First-principles data

Cs₂SnGeCl₆ (P4/mmm, tetragonal) by DFT (PBEsol) -> computed smallest direct gap 0.205 eV
InGa₅Se₄S₂ (Cm, monoclinic), biaxially strained by +2.4% in the (100) plane by PBE+D3 -> computed smallest direct gap 0.734 eV
Ba₄GeSeTe₄ (R3m, rhombohedral) by PBE0 -> computed smallest direct gap 2.005 eV
Na₃CuI₄ (R-3m, rhombohedral) by HSEsol -> computed smallest direct gap 3.231 eV
zirconium oxide (Pca2₁, orthorhombic), biaxially strained by -1.5% in the (001) plane by PBE0@PBE -> computed smallest direct gap 6.684 eV; vs experimental value: unstrained ZrO2 (monoclinic, P21/c): smallest direct gap = 5.3 eV (electron energy loss spectroscopy)
wurtzite CdS (P63mc), -1.6% biaxial strain in the (0001) plane by GLLB-SC -> computed smallest direct gap 2.286 eV; vs experimental value: unstrained CdS (wurtzite, P63mc): band gap = 2.42 eV (at Γ)
SnGeSi₂O₈ (Pm, monoclinic) by GW (G0W0@PBE) -> computed smallest direct gap 4.041 eV
Sr2ScTaO6 (C2/c), +1.5% biaxial strain in the (001) plane by PBE0 -> computed smallest direct gap 5.816 eV